Simulation summary

tetragonal Ni2Mg4La (space group P4_2/mnm, No. 136) by r²SCAN => net magnetization 0.0 μB per atom
cubic LaTiO3 (space group Pm-3m), (100) surface by r²SCAN => specific surface energy 1.3 J m-2
trigonal AlSiTe3 (space group P-31m, No. 162) by HSE06 => calculated minimum vertical gap between the valence and conduction bands 1.86 eV, calculated SOC-corrected band gap 1.46 eV
CsLiCd3O4 (space group Cm) by r²SCAN => E_f -1.4 eV atom⁻¹
(101)-oriented triclinic Hf7CeO16 surface (space group P1, No. 1) by r²SCAN (remark: may be polar) => specific surface energy 1.4 J m-2
orthorhombic Ba3SiI2 (space group Fddd, No. 70) by r2SCAN+rVV10 => density 4.43 g/cm^3, decomposition energy ΔEd (compound minus competing phases) -25 meV per atom, cohesion energy 3.74 eV atom⁻¹
tetragonal GaNaS2 (space group I-42d, No. 122) by r²SCAN => K0 38 GPa
beta-tantalum heminitride by r2SCAN, quasi-harmonic to first order => direction-averaged linear expansion coefficient αL(300 K) computed with the r2SCAN functional 5.0 ppm/°C, mean αL (r²SCAN, 300–1000 K) 5.8 ppm/°C, r2SCAN Grüneisen parameter γ at 300 K 1.74, αV BT (300 K, r²SCAN) 4.47 MPa/K [observed: Ta2N (phase not stated): linear thermal expansion coefficient 5.2 10⁻⁶/K (300 to 1273 K)]
(001)-oriented monoclinic Cd3LiRbS4 surface (space group Cm, No. 8), same facet, different termination by r²SCAN => specific surface energy 0.5 J m-2
hexagonal BiCuCa (space group P6_3/mmc, No. 194), compare: mixture by PBEsol against the same mixture relaxed again => PBEsol decomposition energy ΔE_decomp (compound minus competing-phase mixture) 44 meV per atom
monoclinic AlBi3Sb2O11 (space group Pc, No. 7) by r²SCAN => K0 111 GPa
tetragonal CdAg2GeSe4 (space group I-4, No. 82) by HSE06 => mean atomic volume 27 Å³ per atom
orthorhombic anhydrous magnesium sulfate (space group Pnma, No. 62) by r²SCAN (remark: without LO-TO splitting) => maximum zone-center phonon frequency (no LO-TO splitting) 1259 cm⁻¹ [observed: highest zone-centre phonon 1256 cm⁻¹ (powder, Raman spectroscopy)]
orthorhombic AlCoCsF6 (space group Imma, No. 74) by HSE06 => mean atomic volume 15 Å³ per atom
triclinic WYSrBaO6 (space group P-1, No. 2) by r²SCAN (remark: not an altermagnet) => transport spin polarization for the optimal current direction 0.00 %, largest altermagnetic band splitting 0.00 eV, average altermagnetic (AM) splitting of opposite-spin bands 0.000 eV
monoclinic ordered CdSnAs1.5P0.5 (space group C2, No. 5) by r2SCAN+rVV10 => density 5.47 g/cm^3, decomposition energy ΔEd (compound minus competing phases) 2 meV per atom, cohesion energy 2.96 eV atom⁻¹